Simulation summary

According to DFT (r2SCAN), ScAl2N3 (Cmc21) has an average volume per atom of 11.5 Å^3/atom.

At the r2SCAN+rVV10 level, CuZrTe2Cl6 (P-1) shows a net spin moment of 0.00 μB per atom.

At the r2SCAN+rVV10 level, CsAlGe3O8 (P-1) shows a formation energy of -2.22 eV/atom.

At the r2SCAN+rVV10 level, Y2Mn3P2O2 (Cmcm) shows a net spin moment of 0.02 μB per atom.

At the DFT (PBE) level, Cs2CuF6 (I4/mmm) shows a maximum local magnetic moment of 0.44 Bohr magnetons, a μ_0M_s of 0.06 T and a magnetic energy difference ΔE = E_other − E_FM (lowest-energy other order) of 0.0 meV per magnetic atom.

At the PBEsol+DMFT at 600 K level, spinel MnSc2Se4 (double counting: following, kelvin: 600) shows a magnetic-ion contribution to the states at the poorer edge of that gap of 0.0 %.

At the GW (G0W0 from r2SCAN) level, SnF4 (tin(IV) fluoride) (I4/mmm) shows a calculated VBM–CBM gap of 7.70 eV.

At the DFT (r2SCAN) level, RbKSiF6 (P4/nmm) shows a ρ_calc of 3.19 g cm⁻³, an E_hull (compound itself excluded from the hull) of 2 meV atom⁻¹ and an E_coh per atom of 4.70 eV/atom.

At the r2SCAN+rVV10 level, Y3PS3 (R3c) shows a formation energy of -2.23 eV/atom.

According to DFT (r2SCAN), Li7PH4 (I4/mmm) has a ρ_calc of 1.13 g cm⁻³, an E_hull (compound itself excluded from the hull) of 39 meV atom⁻¹ and an E_coh per atom of 2.52 eV/atom.

According to DFT (r2SCAN), Ru2CuBe3 (P-3m1) has an average volume per atom of 10.2 Å^3/atom.

At the DFT (PBE) level, Li4As2O7 (lithium pyroarsenate) (C2/m) shows an average volume per atom of 13.5 Å^3/atom.

At the DFT (PBE) level, ScInF6 (R-3) shows an average volume per atom of 17.2 Å^3/atom.

Experiment gives BaThO3 (Pm-3m) a density of 7.63 g/cm³ (cubic perovskite, theoretical density). At the DFT (r2SCAN) level, cubic barium thorate shows a ρ_calc of 7.24 g cm⁻³, an E_hull (compound itself excluded from the hull) of 110 meV atom⁻¹ and an E_coh per atom of 6.83 eV/atom.

In experiments on Hg3S2Cl2 (Pm-3n), the band gap is 2.56 eV (powder, 295 K, diffuse reflectance). According to hybrid DFT (HSE06), Hg3S2Cl2 (F222) has a calculated smallest direct band-gap energy E_g,dir of 3.54 eV.

According to r2SCAN+rVV10, chalcopyrite NaPN2 (I-42d) has a ρ_calc of 3.20 g cm⁻³, an E_hull (compound itself excluded from the hull) of -230 meV atom⁻¹ and an E_coh per atom of 4.42 eV/atom.

At the r2SCAN+U level, Mn2VO6 (Pbcn) shows a maximum local magnetic moment of 3.03 Bohr magnetons, a μ_0M_s of 0.95 T, a magnitude of the spin polarisation of the Fermi-level density of states of 100 % and a magnetic energy difference ΔE = E_other − E_FM (lowest-energy other order) of 24 meV per magnetic atom.

According to HSEsol, NaBiTe2 (R-3m) has a calculated smallest direct band-gap energy E_g,dir of 1.87 eV, a ρ_calc of 6.37 g cm⁻³ and an E_hull (compound itself excluded from the hull) of -53 meV atom⁻¹.

According to r2SCAN+rVV10, Na2ZnSiS4 (Pmn21) has an average volume per atom of 22.3 Å^3/atom.

At the hybrid DFT (HSE06) level, SrCm2HfO6 (P21/c) shows a calculated smallest direct band-gap energy E_g,dir of 5.22 eV.

According to DFT (r2SCAN), Ag3VO4 (silver orthovanadate) (R-3) has a calculated VBM–CBM gap of 0.99 eV.

In experiments on MnCoGa2 (Fm-3m), the saturation moment per atom is 0.335 μB (5 K, magnetometry). At the DFT (r2SCAN) level, MnCoGa2 (P-3m1) shows a net spin moment of 0.00 μB per atom.

According to DFT (r2SCAN), KAsO3 (potassium metaarsenate) (Pbcn) has a formation energy of -1.67 eV/atom.

According to DFT (PBE), Ni2FeCl6 (P-31m) has a ρ_calc of 2.95 g cm⁻³, an E_hull (compound itself excluded from the hull) of 10 meV atom⁻¹ and an E_coh per atom of 3.25 eV/atom.